Computed values

The (10-10) surface of MnBi (space group P63/mmc) (14.9 Å film) was studied in rev-vdW-DF2, where its density of states within about 0.2 eV of the Fermi energy equals 0.517 states/eV per atom, its spin polarization ratio near the Fermi energy equals -7.29 % and its largest atomic spin magnetic moment equals 3.556 μB. A freestanding sheet of Pt2Sn2Se3S5 was studied in rev-vdW-DF2, where its formation energy from the elements equals -0.35 eV per atom. Within MACE-MPA-0 (machine-learned potential), AlIn2Sb3 (space group Pm) is found to have a cell volume per atom of 33.9 Å3/atom. ordered Ge0.375Si0.625 (space group Amm2) was studied in mBJ, where its theoretical widest band gap in the vicinity of the Fermi level equals 1.140 eV and its theoretical occupied-unoccupied gap equals 1.140 eV. Within EAM (force field), CuAl2 (space group P-3m1) is found to have a cell volume per atom of 13.8 Å3/atom. Experiment gives CuAl2 (I4/mcm) a volume of 14.96 Å³/atom (diffraction). VTiO4(100) (space group Pmn21) (thickness t = 7.4 Å) was studied in DFT-PBEsol, where its surface formation energy equals 0.43 J/m2. A scandium-on-zirconium substitution in ReZrSi (space group P31m) (1/9 substitution) was studied in DFT-PBEsol, where its density of states within about 0.4 eV of the Fermi energy equals 0.337 states/eV per atom. Within DFT-PBEsol, Nb2ZrCN2(010) (space group Immm) (thickness t = 9.0 Å) (remark: doubtful: the k-mesh, or the interpolation on it, may be too coarse) is found to have a work function φ of 2.93 eV.